Calculated properties

formula, space group, case, method, remark, result, measured
Y2Te4O11, C2/c, -, r2SCAN meta-GGA, -, magnetization M 0.00 μ_B/atom, -
Zr3NbC4, "R-3m, no. 166", gallium interstitial, r2SCAN meta-GGA, -, ΔM_tot of the cell on adding one Ga atom 0.00 μ_B, -
zinc-blende beryllium selenide, -, (110) surface plane, r2SCAN meta-GGA, -, valence band maximum below the vacuum level 6.22 eV, -
Ba15Cu32SnO32, "I-4m2, no. 119", -, HSE06 hybrid DFT, -, formation energy from the elements -1.37 eV per atom, -
Pr3TlN, "Pm-3m, no. 221", -, r2SCAN meta-GGA, -, volume 26.2 Å^3/atom, -
disilver trioxide (Ag2O3), "Fdd2, no. 43", neutral oxygen monovacancy, HSE06 hybrid DFT, -, change in total supercell magnetisation on introducing a vacancy 0.00 μ_B, -
orthorhombic dysprosium chromite, -, -, HSE06 hybrid DFT, 4f levels left out, computed VBM–CBM gap 4.43 eV, "optical gap = 3.28 eV (from a Tauc plot for a direct gap, at an unstated temperature, by diffuse reflectance, on a powder)"
SrMnGe2O6, "C2/c, no. 15", -, r2SCAN+U, -, formation energy from the elements -2.32 eV per atom, -
BaZnGeS4, "I222, no. 23", -, r2SCAN meta-GGA, -, G 19 GPa; Young's modulus 49 GPa, -
Ni3Cu4Zn, "C2/m, no. 12", -, r2SCAN meta-GGA, the magnetic order is undecided, magnetization M 0.00 μ_B/atom, -
chalcopyrite silver aluminium telluride, -, no spin, r2SCAN+rVV10, -, formation energy from the elements -0.40 eV per atom, -
Ba2Ti6O13, C2/m, "(20-1) surface, slab: large", r2SCAN meta-GGA, -, energy of fluorine adsorption with the regularized-restored SCAN (r²SCAN) functional -2.23 eV, -
TiCuGe, "Pnma, no. 62", -, r2SCAN meta-GGA, -, formation energy from the elements -0.46 eV per atom, -
Bi2TeS5, "P21/m, no. 11", (10-1) surface plane, r2SCAN+rVV10, -, γ_surf 0.26 J/m², -
HfZr2Se6, "P-3m1, no. 164", -, r2SCAN meta-GGA, -, formation energy from the elements -1.57 eV per atom, -
Sr11LaFe6Mo6O36, "P1, no. 1", nickel interstitial, r2SCAN+U, -, binding energy of a single interstitial Ni atom -3.24 eV; relaxation volume Ω_rel of an interstitial nickel atom 16.2 Å^3; ΔM_tot of the cell on adding one Ni atom -2 μ_B, -
Au9Si2O8(NO3), "P1, no. 1", -, TASK, -, computed energy difference ΔEg between the smallest direct and fundamental band gaps in TASK 0.05 eV, -
MnCo3B4, "Pm, no. 6", -, r2SCAN meta-GGA, -, G 142 GPa; Young's modulus 363 GPa, -
Hg5Te4S, I-4, face: (1 3 6), r2SCAN+rVV10, -, area-averaged γ of the equilibrium crystal shape (ECS) 0.27 J/m²; relative area of the most exposed facet family in the Wulff construction 59 %; flatness of the Wulff polyhedron 1; degree of elongation of the equilibrium particle shape 1.091; sphericity Ψ of the equilibrium particle shape 0.92; formation energy of a 5-nanometer particle -0.088 eV per atom, -
Sc11Ni4Cu9, P4/mmm, -, r2SCAN+rVV10, -, magnetization M 0.00 μ_B/atom, -
NdAu2Ge2, "I4/mmm, no. 139", (112) surface plane, r2SCAN meta-GGA, -, workfunction 4.29 eV, -
Sr9Pb3O2, "P-3m1, no. 164", -, r2SCAN meta-GGA, -, bulk modulus 36 GPa, -
Ta2WBe2, "P4/mbm, no. 127", -, r2SCAN meta-GGA, -, magnetization M 0.00 μ_B/atom, -
cubic Laves phase HfFe2, -, -, r2SCAN meta-GGA, -, magnetization M 1.23 μ_B/atom, saturation moment per atom = 0.973 μB (MgCu2 type)